Calculated properties

NaCl-type calcium monoselenide by PET-OMAD-S (machine-learned potential) => polycrystalline longitudinal sound velocity 4.819 km/s, v<sub>t</sub> (polycrystal) 2.874 km/s, elastic-constant Debye temperature T<sub>D</sub> 322.8 K
ordered Hf<sub>0.75</sub>Zr<sub>0.25</sub>N (Pm-3m) by PET-OMat-S (machine-learned potential) => polycrystalline longitudinal sound velocity 5.976 km/s, v<sub>t</sub> (polycrystal) 3.333 km/s, elastic-constant Debye temperature T<sub>D</sub> 485.8 K
full-Heusler SnNi<sub>2</sub>Zr by PET-OMAD-S (machine-learned potential) => polycrystalline longitudinal sound velocity 4.847 km/s, v<sub>t</sub> (polycrystal) 2.298 km/s, elastic-constant Debye temperature T<sub>D</sub> 311.5 K; vs experimental value: Debye temperature 318 K (calorimetric, low-temperature specific heat)
c-boron nitride by DFT-LDA => polycrystalline longitudinal sound velocity 16.20 km/s, v<sub>t</sub> (polycrystal) 10.60 km/s, elastic-constant Debye temperature T<sub>D</sub> 1930 K; vs experimental value: longitudinal speed of sound 16420 m/s (zincblende, orientational average, from measured elastic moduli), transverse speed of sound 11200 m/s (zinc blende, orientational average, inelastic X-ray scattering), Debye temperature 1700 K (zincblende)
RhGa (P213) by GGA-PBEsol => polycrystalline longitudinal sound velocity 5.349 km/s, v<sub>t</sub> (polycrystal) 2.692 km/s, elastic-constant Debye temperature T<sub>D</sub> 374.1 K
CdY (Pm-3m) by PET-OMAD-S (machine-learned potential) => polycrystalline longitudinal sound velocity 3.674 km/s, v<sub>t</sub> (polycrystal) 1.899 km/s, elastic-constant Debye temperature T<sub>D</sub> 216.2 K
zinc-blende beryllium selenide by PET-OMAD-S (machine-learned potential) => polycrystalline longitudinal sound velocity 5.773 km/s, v<sub>t</sub> (polycrystal) 3.443 km/s, elastic-constant Debye temperature T<sub>D</sub> 442.2 K
tetragonal germanium oxide, +3% isotropic strain within the (100) plane by GGA-PBEsol => polycrystalline longitudinal sound velocity 7.844 km/s, v<sub>t</sub> (polycrystal) 4.584 km/s, elastic-constant Debye temperature T<sub>D</sub> 709.9 K; vs experimental value: unstrained GeO2 (rutile, P42/mnm): longitudinal speed of sound 8.56 km/s (298 K), transverse speed of sound 4.85 km/s (polycrystal), Debye temperature 773.3 K (293 K, from elastic constants, Hill average of single-crystal elastic constants, ultrasonic pulse)
ordered Si<sub>0.75</sub>Ge<sub>0.25</sub>O<sub>2</sub> (Immm) by GGA-PBEsol => polycrystalline longitudinal sound velocity 10.44 km/s, v<sub>t</sub> (polycrystal) 6.212 km/s, elastic-constant Debye temperature T<sub>D</sub> 1013 K
ordered Zr<sub>0.25</sub>Ti<sub>0.75</sub>N (Pm-3m) by GGA-PBEsol => polycrystalline longitudinal sound velocity 9.412 km/s, v<sub>t</sub> (polycrystal) 5.551 km/s, elastic-constant Debye temperature T<sub>D</sub> 848.6 K
SrPbMo2O8 (I-4) by DFT-LDA => polycrystalline longitudinal sound velocity 4.602 km/s, v<sub>t</sub> (polycrystal) 2.297 km/s, elastic-constant Debye temperature T<sub>D</sub> 318.3 K
RuPd3 (Pm-3m) by GGA-PBE => polycrystalline longitudinal sound velocity 5.180 km/s, v<sub>t</sub> (polycrystal) 2.694 km/s, elastic-constant Debye temperature T<sub>D</sub> 365.0 K
antifluorite disodium sulfide, +1% isotropic strain within the (001) plane by GGA-PBEsol => polycrystalline longitudinal sound velocity 5.285 km/s, v<sub>t</sub> (polycrystal) 3.111 km/s, elastic-constant Debye temperature T<sub>D</sub> 360.1 K
HfTiB4 (Pmmm) by GGA-PBEsol => polycrystalline longitudinal sound velocity 8.610 km/s, v<sub>t</sub> (polycrystal) 5.611 km/s, elastic-constant Debye temperature T<sub>D</sub> 877.0 K
WV (Pm-3m) by GGA-PBEsol => polycrystalline longitudinal sound velocity 5.108 km/s, v<sub>t</sub> (polycrystal) 2.258 km/s, elastic-constant Debye temperature T<sub>D</sub> 313.5 K
antiperovskite Sr<sub>3</sub>NSb (Pm-3m), +0.8% isotropic strain within the (111) plane by GGA-PBEsol => polycrystalline longitudinal sound velocity 4.584 km/s, v<sub>t</sub> (polycrystal) 2.888 km/s, elastic-constant Debye temperature T<sub>D</sub> 314.2 K
ordered In<sub>0.75</sub>Ga<sub>0.25</sub>P (P-43m) by PET-OMAD-S (machine-learned potential) => polycrystalline longitudinal sound velocity 4.868 km/s, v<sub>t</sub> (polycrystal) 2.635 km/s, elastic-constant Debye temperature T<sub>D</sub> 303.4 K
PbSc<sub>3</sub>Se<sub>4</sub> (Pm-3m) by GGA-PBE => polycrystalline longitudinal sound velocity 4.362 km/s, v<sub>t</sub> (polycrystal) 2.369 km/s, elastic-constant Debye temperature T<sub>D</sub> 276.8 K
Cs2HfI6 (Fm-3m) by PET-MAD-S 1.6 (machine-learned potential) => polycrystalline longitudinal sound velocity 1.894 km/s, v<sub>t</sub> (polycrystal) 1.049 km/s, elastic-constant Debye temperature T<sub>D</sub> 98.07 K
Pb<sub>3</sub>BaSe<sub>4</sub> (Pm-3m) by DFT-LDA => polycrystalline longitudinal sound velocity 3.416 km/s, v<sub>t</sub> (polycrystal) 1.861 km/s, elastic-constant Debye temperature T<sub>D</sub> 200.5 K
dimagnesium silicide (Fm-3m) by PET-OMAD-S (machine-learned potential) => polycrystalline longitudinal sound velocity 7.261 km/s, v<sub>t</sub> (polycrystal) 4.508 km/s, elastic-constant Debye temperature T<sub>D</sub> 535.7 K; vs experimental value: Debye temperature 398 K
alpha-caesium chloride, at 1.5 GPa by PET-OMAD-S (machine-learned potential) => polycrystalline longitudinal sound velocity 3.164 km/s, v<sub>t</sub> (polycrystal) 1.790 km/s, elastic-constant Debye temperature T<sub>D</sub> 188.1 K; vs experimental value: CsCl (CsCl type, Pm-3m) at ambient pressure: longitudinal speed of sound 2.809 km/s (298 K, Hill average from single-crystal constants, ultrasonic pulse), transverse speed of sound 1.594 km/s (286 K, Hill average from single-crystal constants, ultrasonic pulse), Debye temperature 161.3 K (286 K, from elastic constants, Hill average from single-crystal constants)
VRuSi (F-43m) by PET-OMAD-S (machine-learned potential) => polycrystalline longitudinal sound velocity 6.187 km/s, v<sub>t</sub> (polycrystal) 2.420 km/s, elastic-constant Debye temperature T<sub>D</sub> 330.9 K
rock-salt zirconium(III) nitride (Fm-3m) by PET-OMAD-S (machine-learned potential) => polycrystalline longitudinal sound velocity 7.513 km/s, v<sub>t</sub> (polycrystal) 4.251 km/s, elastic-constant Debye temperature T<sub>D</sub> 618.7 K; vs experimental value: Debye temperature 515 K (B1, calorimetric, computed per mole of metal atoms, not per mole of all atoms, low-temperature specific heat)